When NiIrO₄ (space group I4₁md) is calculated with r2SCAN, the lattice parameter a is 6.231 Å and the length of lattice vector c is 6.120 Å.
When a titanium-on-scandium substitution (TiSc) (site 1 of 3) in MnSc₃S₆ (space group R3) (1 in 9) is calculated with PBEsol, the density of states within about 0.4 eV of the Fermi energy is 0.264 states/eV per atom, the spin polarization near EF is 70.06 %, the total magnetic moment per cell is 13 μB and the highest spin moment of any atom is 3.837 μB.
When ZrTiSeO₅ (space group Pm) is calculated with r²SCAN+D3(BJ), the density of states within about 0.4 eV of the Fermi energy is 0.236 states/eV per atom, the spin polarization near EF is 29.93 % and the highest spin moment of any atom is 0.074 μB.
When the (11-20) surface of InBiO2 (space group R-3m) (8.4 Å film) is calculated with PBEsol, the WF is 3.93 eV.
Measurements on GaSe (P-6m2) find a band gap of 2.0 eV (300 K). When GaSe (space group P6̄m2) is calculated with HSE06+D3(BJ), the calculated largest energy gap near the Fermi level is 1.879 eV and the calculated energy gap between occupied and unoccupied states is 1.879 eV.
We ran HSE06 on the (101) surface of MgZr5Zn4 (space group P4/mmm) (13.0 Å film) and found that its calculated bandgap is 0.00 eV.
When Br substituting for O in Sc9In3O2 (space group P-3m1) (1 in 4) is calculated with PBEsol, the substitution energy is 5.81 eV.
When a neutral Zn vacancy (site 3 of 3) in Sr4Zn3Ga (space group Pmm2) (32-atom cell, from the pure elements) is calculated with BEEF-vdW (remark: doubtful: it includes the strain energy of another functional's geometry), the E_f is 0.71 eV.
When SnRb₂Br₅Cl (space group I4mm) is calculated with HSE06, the Rb₂SnBr₆–Rb₂SnCl₆ mixing energy (Fm3̄m endmembers as reference) is 2.226 meV per atom.
When a neutral missing magnesium atom (VMg) in Ga₅HfMg₂ (space group P1̄) (32-atom cell, from the pure elements) is calculated with HSE06 (remark: doubtful: it includes the strain energy of another functional's geometry), the E_f is -0.22 eV.
When a tantalum-on-neptunium substitution (TaNp) (next to 4 O and 2 S) in Np₄SO₃ (space group Pm3̄m) (12.5% Ta) is calculated with PBEsol (remark: doubtful), the density of states within about 0.4 eV of the Fermi energy is 1.942 states/eV per atom and the spin polarization near EF is 72.68 %.
When a (100) film of ZrVSb (about 8 Å thick (on the ordered crystal's own axes), with P for the outermost Sb) is calculated with r2SCAN (remark: doubtful: the cells may be in different spin or electronic states, so their differences needn't come from the stated change), the density of states within about 0.2 eV of the Fermi energy is 0.684 states/eV per atom.
When the Sn₃Pd₂RhYLa₂(010) surface (space group Amm2) (19.6 Å film) is calculated with BEEF-vdW, the density of states within about 0.2 eV of the Fermi energy is 0.541 states/eV per atom.
When the Al₂Ga₂BAs₅(112̄0) surface (space group R3m) (3.9 Å film) is calculated with HISS, the calculated smallest direct gap is 2.637 eV.
We ran r²SCAN+SOC on the SrBaF₂(112̄0) surface (space group R3̄m) (6.6 Å film) and found that its density of states within about 0.2 eV of the Fermi energy is 0.316 states/eV per atom.
We ran HSE06 on the Ni₂Mn(001) surface (space group I4₁/amd) (10.8 Å film) and found that its density of states within about 0.2 eV of the Fermi energy is 0.200 states/eV per atom, its spin polarization near EF is 11.31 % and its highest spin moment of any atom is 4.124 μB.
When Mn substituting for Co (12-fold site) in Co4Al5Si (space group P-1) (1 in 12) is calculated with r2SCAN, the density of states within about 0.4 eV of the Fermi energy is 0.498 states/eV per atom, the spin polarization near EF is -1.05 %, the total magnetic moment per cell is 3.486 μB and the highest spin moment of any atom is 3.264 μB.
We ran LDA on the Pb₅Se₂Te₃(112̄0) surface (space group R3̄m) (8.9 Å film) (remark: doubtful: it includes the strain energy of another functional's geometry) and found that its surface energy σ is 0.41 J/m^2.
When a neutral gallium antisite on the platinum site (GaPt) in GaIn₈Pt₃ (space group Pm3̄m) (24-atom cell, from the pure elements) is calculated with PET-MAD-S 1.6 (machine-learned potential), the E_f is 1.67 eV.
When MgRu2Al3 (space group P4/mmm) is calculated with PBEsol, the formation energy is -0.50 eV atom⁻¹.
We ran PBEsol on a neutral missing oxygen atom (Va_{O}) (site 4 of 6) in VNbTa₂O₁₀ (space group Amm2) (28-atom cell, from the pure elements) and found that its E_f is 5.13 eV.
We ran r2SCAN on the NiPdPtMo(110) surface (space group P4mm) (3.8 Å film) and found that its surface energy σ is 2.29 J/m^2.
When a neutral Se vacancy (5-fold site) in SrCuBiSe3 (space group P-1) (36-atom cell) is calculated with r2SCAN, the average outward displacement of the defect's nearest neighbors is -0.071 Å and the maximum host-atom displacement is 0.369 Å.
We ran BEEF-vdW on a cobalt-on-iron substitution (CoFe) (14-fold site) in Al₃Fe₄B₂ (space group P4/mmm) (1 in 16) and found that its density of states within about 0.4 eV of the Fermi energy is 0.460 states/eV per atom.
When a neutral As vacancy (site 1 of 5) in InGa6P2As5 (space group Imm2) (28-atom cell, from the pure elements) is calculated with HSE06 (remark: doubtful: it includes the strain energy of another functional's geometry), the E_f is 2.94 eV.
We ran HSE06 on Al₁₄GeP₁₀Sb₅ (space group C2) and found that its calculated largest energy gap near the Fermi level is 0.848 eV, its calculated energy gap between occupied and unoccupied states is 0.274 eV and its highest spin moment of any atom is 0.133 μB.
When the (110) surface of CoPt4Ni (space group P4/mmm) (7.7 Å film) is calculated with r²SCAN+rVV10, the density of states within about 0.2 eV of the Fermi energy is 0.969 states/eV per atom, the spin polarization near EF is -42.88 % and the highest spin moment of any atom is 2.310 μB.
When a vanadium-on-zirconium substitution in Zr₂N₂O (space group Immm) (under +3% of biaxial strain in the (100) plane (on the ordered crystal's own axes), 25% V) is calculated with LDA, the total magnetic moment per cell is 0.929 μB and the highest spin moment of any atom is 0.807 μB.
We ran HSE06 on Mn substituting for Mg in Mg2SiO4 (space group Fd-3m) (1 in 16) and found that its substitution energy is 2.13 eV.
We ran r2SCAN on Ag₂NaKI₄ (space group I222) and found that its median optical transition energy is 6.628 eV.
When a nickel-on-silver substitution (NiAg) in Ag₃NaS₂ (space group Fd3̄m) (1 in 12) is calculated with AK13, the total magnetic moment per cell is 1 μB and the highest spin moment of any atom is 0.922 μB.
We ran HISS on a tellurium-on-sulfur substitution (TeS) (site 2 of 2) in Ge₃S₂Se (space group P2₁/m) (1 in 8) and found that its calculated largest energy gap near the Fermi level is 0.827 eV and its calculated energy gap between occupied and unoccupied states is 0.827 eV.